Computed values

* GeSi2N4 (space group No. 11), neutral vacant N site (Va_N) (site 1 of 4), 28-atom cell: PBEsol (remark: doubtful) net spin moment of the cell 0.457 μB, largest spin moment on one atom 0.080 μB
* Na3BSe2S (space group No. 9): r2SCAN mean electron mass 1.42 m_e
* NiCuAl2 (space group P4/mmm), neutral Cu vacancy, 32-atom cell: PW91 density of states within about 0.4 eV of the Fermi level 0.268 states/eV per atom
* Zn15InS16 (space group No. 156): PBEsol lattice constant a 7.631 Å, lattice constant c 12.54 Å
* SrHfSbBi (space group No. 160): PET-MAD-S 1.6 (machine-learned potential) energy of formation -0.8 eV/atom
* HfSiO4 (space group No. 109): MACE-MPA-0 (machine-learned potential) volume 10 Å³/atom; vs measured: HfSiO4 (I41/amd): volume = 10.73 Å³/atom (diffraction)
* ordered Ga0.75Al0.25As (space group No. 38): HSE06@PBE calculated widest gap near the Fermi level 1.145 eV, calculated gap between filled and empty levels 1.145 eV; vs measured: Ga0.75Al0.25As (alloy, F-43m): band gap = 1.81 eV (film, 300 K, direct, reflectivity)
* Ga2AlSb3 (11-20) (space group No. 156), 8.8 Å film: PBEsol (remark: doubtful: it includes the strain energy of another functional's geometry) surface energy 0.6 J/m2